Computed values

Compound & Symmetry & Case & Method & Remark & Result & experiment \\
\hline
Y$_8$ON$_7$ & Fm$\bar{3}$m & - & r2SCAN & - & density 5.90 g cm⁻³; formation energy with respect to competing phases -2 meV per atom; cohesive energy (E$_{coh}$) 6.48 eV per atom; D(E$_F$) 0.11 per eV per atom & - \\
HfSm$_2$N$_3$ & Immm & - & r2SCAN & - & atomic volume 16 Å³ per atom & - \\
Cd$_2$Hf$_2$N & P$\bar{3}$m1 & interstitial He atom & r2SCAN & - & binding energy for single-He insertion -2.13 eV; effective volume of one added helium atom 9.3 Å3; net cell magnetic moment change ΔM for one added He atom 0.00 Bohr magnetons & - \\
Bi4Al5Ir3O18 & P2 & - & r2SCAN & - & calculated band gap E$_g$ 1.0 eV & - \\
BaLu2S4 & Pnma & - & the study of doping limits (r2SCAN, against HSE06's band edges) & - & E$_F$ − E$_V$ at the p-type doping limit -0.30 eV; n-type pinning energy below the CBM -1.09 eV; higher of the two doping limits, each measured into the gap from its band edge -0.30 eV & - \\
LiMgBeAl2PTe4 & P21 & - & r2SCAN & - & density 3.96 g cm⁻³; formation energy with respect to competing phases 52 meV per atom; cohesive energy (E$_{coh}$) 3.42 eV per atom & - \\
ThCu$_2$Ba$_2$S$_5$ & C2/m & - & r2SCAN & - & calculated band gap E$_g$ 1.1 eV & band gap = 1.86 eV (single crystal, single-crystal optical measurement) \\
Ti3Pt2C2 & P-3m1 & - & r2SCAN & - & magnetization M 0.0 μB/atom & - \\
TlNaTe$_2$ & I$\bar{4}$2d & - & r2SCAN+rVV10 & - & magnetization M 0.0 μB/atom & - \\
Hg$_2$AgBa$_2$CsTe$_2$Se$_2$F$_2$ & Cm & - & r2SCAN with spin-orbit coupling & - & CBM spin splitting (r2SCAN) 5 meV; r²SCAN linear spin-splitting constant α$_{CBM}$ 0.12 eV Å; Rashba-like share of the spin pattern at the bottom of the conduction band (r2SCAN meta-GGA) 48 %; fraction of the CBM spin texture along a single axis (r2SCAN) 88 %; r2SCAN overall share of conduction-band-edge spins along a single axis 86 %; r2SCAN VBM valley splitting 0.000 meV & - \\
CsAg7Bi8F32 & P4/mmm & (110) surface & r2SCAN & - & surface energy per unit area 0.4 J m-2 & - \\
Ti2V10W3Ag5 & P4/nmm & - & r2SCAN & - & magnetization M 0.0 μB/atom & - \\
BeSiN$_2$ & Pmc2$_1$ & - & r2SCAN & - & E$_{ST}$ (hole) 0.14 eV; STH level depth 0.91 eV & - \\
Ba$_3$PtV$_4$P$_8$O$_{32}$ & P1 & - & r2SCAN+U & - & atomic volume 14 Å³ per atom & - \\
CuBe3AlO5 & P3m1 & - & r2SCAN & - & magnetization M 0.0 μB/atom & - \\
Sr$_2$Si$_3$O$_8$ & P2$_1$/c & - & r2SCAN & - & compression modulus 68 GPa & - \\
OsAs$_2$Se & P2$_1$/c & - & r2SCAN & - & compression modulus 124 GPa & - \\
gamma′-V$_2$O$_5$ & - & - & r2SCAN & - & density 3.13 g cm⁻³; formation energy with respect to competing phases 19 meV per atom; cohesive energy (E$_{coh}$) 5.82 eV per atom & V2O5 (Pmmn): density = 3.35 g/cm³ (298 K), cohesive energy = 5.68 eV per atom (atomization enthalpy at 298 K, from measured heats, thermochemical cycle) \\
SrLiAs & Pnma & - & r2SCAN+rVV10 & - & atomic volume 23 Å³ per atom & volume = 23.13 Å³/atom (295 K, diffraction) \\
Ni2BiTe & P-6m2 & - & r2SCAN & - & shear modulus μ 42 GPa; Young's modulus (Y) 110 GPa & - \\
Cu$_2$O(1 3 0) slab & Pbcm & - & r2SCAN+U+rVV10 & perhaps lowered by a distortion & surface energy per unit area 0.8 J m-2 & - \\
CoLa$_2$O$_4$ & I4/mmm & - & r2SCAN & - & shear modulus μ 57 GPa; Young's modulus (Y) 149 GPa & - \\
Li8Ca & I4/mmm & (110) surface & r2SCAN & - & r2SCAN-calculated energy of nondissociative adsorption of N$_2$ -2.37 eV & - \\
AlGaNa$_2$O$_4$ & P2/m & - & r2SCAN & - & shear modulus μ 94 GPa; Young's modulus (Y) 232 GPa & - \\